Simulation summary

r2SCAN run on CaMg2TeO6 (R3) finished: nearest-neighbour bond length d(Te–O) = 1.94 Å, nearest-neighbour bond length d(Mg–O) = 2.00 Å, nearest-neighbour bond length d(Ca–O) = 2.23 Å
r2SCAN run on monoclinic ordered Sr0.5Ca0.5AgF3 (P21/c, monoclinic) finished: energy spacing of the two uppermost valence bands = 0.00 eV
r2SCAN+rVV10 run on monoclinic Tl5GaI6 (C2/m, monoclinic) finished: 6s orbital population per Tl atom (occupied states) = 2.0, centre of gravity of the occupied Tl 6s states with respect to the top of the valence band = -4.41 eV, 6p orbital population per Tl atom (occupied states) = 1.0, 4s orbital population per Ga atom (occupied states) = 2.0, centre of gravity of the occupied Ga 4s states with respect to the top of the valence band = -3.53 eV, 4p orbital population per Ga atom (occupied states) = 1.0
r2SCAN+rVV10 run on B1 CeP finished: Ce atomic magnetic moment μ(Ce) = 0.84 μ_B; vs lab value: ordered moment = 0.8 μB (for Ce)
r2SCAN run on triclinic Li4Mo5O17 (P-1, triclinic) finished: electron effective mass = 48.00 m₀
r2SCAN run on hexagonal ordered V2Ge0.5Si0.5N (P-6m2, hexagonal) finished: mean net atomic charge of V from Bader analysis = 1.27 e, mean net atomic charge of Ge from Bader analysis = -0.81 e, mean net atomic charge of Si from Bader analysis = -0.82 e, mean net atomic charge of N from Bader analysis = -1.74 e
r2SCAN+U run on triclinic RbNp3O9 (P1, triclinic) finished: calculated direct band gap = 1.39 eV, calculated electronic band gap Eg with SOC included = 0.89 eV
r2SCAN run on orthorhombic ScRhPtCu (Pmmm, orthorhombic) finished: rigidity modulus = 77.5 GPa, Young's modulus (Y) = 203 GPa, Poisson's coefficient ν = 0.31, density ρ = 11.5 g/cc, bulk modulus of elasticity = 181 GPa, universal anisotropy = 0.48